First-principles data

Compound	Symmetry	System	Functional	Remark	Result	experiment
Si2CGe	P3m1	-1% biaxial strain in the (0001) plane	PET-OMat-S (machine-learned potential)	-	energy relative to the unstrained cell 1.193 meV/atom; mean in-plane stress, positive in tension -0.937 GPa	-
TiMoN	I-4m2, #119	-1% uniaxial strain parallel to [001]	GGA-PBEsol	-	lattice constant a 4.214 Å; lattice constant c 7.871 Å; density 7.500 g/cm³; mean distance to the nearest neighbour 2.055 Å; shortest distance from Mo to its first shell of neighbours 2.050 Å; longest distance from Mo to its first shell of neighbours 2.109 Å	-
TaSb2VO10	Amm2	+1.5% biaxial strain in the (010) plane	GGA-PBEsol	-	volume 16.3 Å³/atom	-
CsCl-type TiPd	-	-	PW91	-	density of states within about 0.2 eV of the Fermi level 1.569 states/eV per atom; mean Fermi velocity 3.527 10⁵ m/s	-
Na2Au2TeSe	P4mm, #99	-	PET-MAD-S 1.6 (machine-learned potential)	-	formation energy -0.51 eV/atom	-
AlIn2Ga3As6	P31m, #157	[11-20]–[0001] shear strain: +1.5%	GGA-PBEsol	-	energy relative to the unstrained cell 0.474 meV/atom; shear stress 0.415 GPa	-
YTaO4	P2/c, #13	-	GGA-PBEsol	doubtful: it includes the strain energy of another functional's geometry	formation energy -3.37 eV/atom	formation enthalpy -2067 kJ/mol, or -3.571 eV/atom (M' monoclinic, powder, 298 K, oxide melt solution calorimetry with literature oxide enthalpies)
ordered InSb0.5As0.5	P-4m2, #115	+2% biaxial strain parallel to (001)	LDA	-	energy relative to the unstrained cell 4.570 meV/atom; mean in-plane stress, positive in tension 1.228 GPa	-
GeSe	-	isolated sheet, in-plane εxx = εyy = -1.5%	GGA-PBE	-	ionization energy 4.69 eV	-
4H-GeC	P63mc, #186	relaxed from P63mc	GW (G₀W₀@PBEsol)	-	calculated band gap 2.85 eV	-
Mo2FeB2	P4/mbm, #127	-	GGA-PBE	-	density of states within about 0.2 eV of the Fermi level 0.531 states/eV per atom; spin polarisation near the Fermi level -28.90 %; largest spin moment on one atom 1.670 μB	-
NaYbSe2	R-3m	-	GGA-PBE	-	lowest optical phonon at the zone centre (negative if imaginary) 102.6 cm⁻¹	-
W6PtPd	P4/mmm, #123	-	PET-OMat-S (machine-learned potential)	-	bulk modulus 256 GPa	-
Hf2ZrNbO8	Pmm2	+2% uniaxial strain along [100], other dimensions held	GGA-PBEsol	-	mean distance to the nearest neighbour 2.063 Å; shortest distance from Zr to its first shell of neighbours 2.071 Å; longest distance from Zr to its first shell of neighbours 2.087 Å	-
Au4N3Cl3	C2, #5	+1% uniaxial strain parallel to [010]	GGA-PBEsol	-	longest distance from Cl to its first shell of neighbours 2.504 Å	-
Mg5ZnO6	C2/m, #12	-1% biaxial strain parallel to (001)	PBEsol+D3	-	volume 9.2 Å³/atom	-